Simulation summary

crystal, symmetry, system, functional, remark, result, measured
CuZnGa2, Cmcm, -, HSE, -, theoretical bandgap energy 0.00 eV, -
Ti3Co2Cu, P4/mmm, [001]–[100] shear strain: +1.5%, GGA-PBEsol, -, "near-Fermi-level density of states (DOS, window half-width ≈ 0.2 eV) 1.175 states/eV per atom; E(ε) − E(0) 0.552 meV per atom; shear stress τ 0.895 GPa", -
Heusler MnCo2Si, -, -, SevenNet-0 (machine-learned potential), -, V/N 11.2 Å³/atom, volume 11.09 Å³/atom (diffraction)
AuCl3, P2_1/c, -, HSE06+D3, -, theoretical E_g^dir 2.706 eV, -
PbZnSeTe, P3m1, -, GGA-PBEsol, -, E_f -0.31 eV per atom, -
CrTiNbN3, P3m1, (10-10) plane strained biaxially by +1.5%, GGA-PBEsol, -, unit cell dimension c 7.341 Å; density 6.771 g cm⁻³; nearest-neighbor distance averaged over all atoms 2.085 Å; d_min(N–first shell) 2.049 Å; largest N–ligand distance in the first coordination shell 2.206 Å; strain perpendicular to the (10-10) plane -1.108 %, -
HgMnTe2, P3m1, -, PBEsol+SOC, not the ground state, "near-Fermi-level density of states (DOS, window half-width ≈ 0.2 eV) 0.193 states/eV per atom; largest local magnetic moment (spin contribution) 4.209 μ_B; maximum on-site orbital magnetic moment (absolute value) 0.029 μ_B", -
Nb2O5, Pnma, -, r²SCAN, doubtful: the result may have an error that comes from the set-up or the analysis, first-shell ⟨d⟩ at the Nb site 1.946 Å, -